Computed values

Calculations on NaScAsPO7 (P1) with DFT-r2SCAN (remark: doubtful) yield a hole mass (harmonic mean over directions) of 3.217 m_e. Calculations on Mg4SeO3 (Pm-3m) with DFT-PBEsol (remark: doubtful: the cell and its end members may not have kept one structure) yield an energy of mixing from MgO and MgSe in the Fm-3m structure of 518.2 meV/atom. With DFT (LDA), we obtain for Cl substituting for Te (site 2 of 4) in GeBi4Te7 (P-3m1) (1 in 21) (remark: doubtful: it includes the strain energy of another functional's geometry) a substitution energy of -0.5 eV. With MS0, we obtain for the ScZr2In3 (100) surface (Cmmm) (8.8 Å thick layer) a density of states within about 0.2 eV of the Fermi level of 0.873 states/eV per atom. With r2SCAN+SOC, we obtain for Pb replacing Pt (Pb_{Pt}) (11-fold site) in Pt2Ge (P31m) (sublattice concentration 1/18) a density of states within about 0.4 eV of the Fermi level of 0.235 states/eV per atom. Calculations on Mg4ScZn5 (P4/mmm) with MACE-MPA-0 (machine-learned potential) yield a shear modulus (Hill average) of 21.26 GPa, a Young's modulus (Hill average) of 55.33 GPa, an elastic constant C11 of 61.71 GPa, an elastic constant C12 of 38.76 GPa, an elastic constant C13 of 41.90 GPa and an elastic constant C33 of 50.72 GPa. With DFT-r2SCAN, we obtain for the V8Au (101) surface (I4/mmm) (11.6 Å thick layer) a surface energy of 2.7 J/m². Calculations on a neutral Al vacancy in In2Al2AsSb3 (P-4m2) (32-atom cell, from the pure elements) with MACE-MPA-0 (machine-learned potential) yield a formation energy of 1.7 eV. Calculations on the L12 Pd3Sn (311) surface (7.2 Å thick layer) with DFT-r2SCAN yield a work function of 4.5 eV. Calculations on a neutral Na-site vacancy (V_{Na}) (site 2 of 3) in Na5NpO6 (C2/m) (36-atom host supercell, chemical potentials taken from the elemental phases) with MACE-MPA-0+D3(BJ) (machine-learned potential) yield a formation energy of 3.6 eV. Calculations on the Sr2TaO4 (100) surface (I4/mmm) (8.0 Å thick layer) with DFT-r2SCAN yield a surface energy of 1.0 J/m². With DFT (LDA), we obtain for the (110) surface of HgZn2S3 (P21) (3.8 Å film) an ionization potential of 6.1 eV. With DFT-HSE06, we obtain for CoRuCu10 (Cm) a calculated band gap of 0.0 eV. With DFT-r2SCAN, we obtain for YCo2In (Pmma) a calculated band gap of 0.0 eV. Calculations on Cu replacing Ni (Cu_{Ni}) in NiBiTe (Pmn21) (sublattice concentration 1/8) with DFT-r2SCAN yield a substitution energy of 0.4 eV. Calculations on the (10-10) surface of SrTe (P63/mmc) (11.9 Å film) with GW (G0W0 from r2SCAN) yield a calculated smallest direct gap of 3.601 eV. In the lab, bulk SrTe (Fm-3m) shows a smallest direct gap of 3.6 eV (optical spectroscopy). With HSE06+D3, we obtain for SiSe2 (silicon(IV) selenide) (P-4m2) a calculated smallest direct gap of 2.035 eV and a hole mass (harmonic mean over directions) of 0.699 m_e. With HSE03, we obtain for the In5PAs2Sb2 (100) surface (I-4m2) (6.6 Å thick layer) an ionization potential of 4.8 eV. With DFT-PBEsol, we obtain for BaNiO3 (barium nickel trioxide) (P63mc) a lattice constant a of 5.587 Å and a lattice constant c of 4.792 Å. In the lab, BaNiO3 (P63mc) shows a = 5.631, c = 4.808 Å (diffraction). Calculations on the (010) surface of CsRbO2Cl (Cm) (9.7 Å film) with DFT-r2SCAN yield a mean distance to the nearest neighbour of 2.326 Å, a distance between the film's outermost nuclei of 7.390 Å and a shortest distance between two atoms of 1.314 Å. Calculations on YPt2Ge (P63/mmc) with DFT-PBEsol yield a formation energy of -1.0 eV per atom. With PET-MAD-S 1.6 (machine-learned potential), we obtain for MoIr4Rh2Ga (P4/mmm) a shear modulus (Hill average) of 149.2 GPa, a Young's modulus (Hill average) of 378.4 GPa, an elastic constant C11 of 513.4 GPa, an elastic constant C12 of 96.17 GPa, an elastic constant C13 of 195.9 GPa and an elastic constant C33 of 443.3 GPa. Calculations on FeCo2S4 (I41/amd) with AM05 yield a density of states within about 0.4 eV of the Fermi level of 0.740 states/eV per atom. With DFT-PBEsol, we obtain for Cu3NiTe2Se2 (Cmm2) a volume of 21 Å³ per atom. Calculations on Ta8Cr (I4/mmm) with MACE-MPA-0 (machine-learned potential) (remark: without LO-TO splitting) yield a highest zone-center phonon frequency of 185 cm⁻¹. Calculations on the LaY4Au5 (110) surface (P4/mmm) (7.5 Å thick layer) with DFT-HSE06 yield a calculated band gap of 0.0 eV. With HISS, we obtain for Ta replacing Ga (Ta_{Ga}) (2-fold site) in FeGa3 (iron trigallide) (P42/mnm) (sublattice concentration 1/24) a calculated widest gap near the Fermi level of 0.481 eV and a calculated gap between filled and empty levels of 0.481 eV. Calculations on a neutral Rh-on-Mg antisite (Rh_{Mg}) (next to 3 Ag, 4 Au, 6 Mg and 1 Rh) in Mg4RhAu2Ag (R-3m) (supercell size: 32 atoms) with DFT-PBEsol yield a density of states within about 0.4 eV of the Fermi level of 0.395 states/eV per atom. With DFT-r2SCAN, we obtain for the RbTlAu2I4 (010) surface (I222) (4.3 Å thick layer) a mean distance to the nearest neighbour of 2.835 Å, a distance between the film's outermost nuclei of 3.343 Å and a shortest distance between two atoms of 2.581 Å. With DFT-PBEsol, we obtain for a (110) film of Fe5CoNi4 (film thickness ca. 8 Å, Miller indices {310} referred to the underlying tetragonal lattice) a net magnetic moment of 1.8 μB per atom. Calculations on S replacing Te (S_{Te}) in LaAgSeTe (P21/c) (sublattice concentration 1/8) with DFT-HSE06 yield a calculated widest gap near the Fermi level of 1.381 eV and a calculated gap between filled and empty levels of 1.381 eV. Calculations on BaIrIn2 (Cmcm) with DFT-PBEsol yield a volume of 25 Å³ per atom. Measurements on it find a volume of 25.71 Å³/atom (diffraction).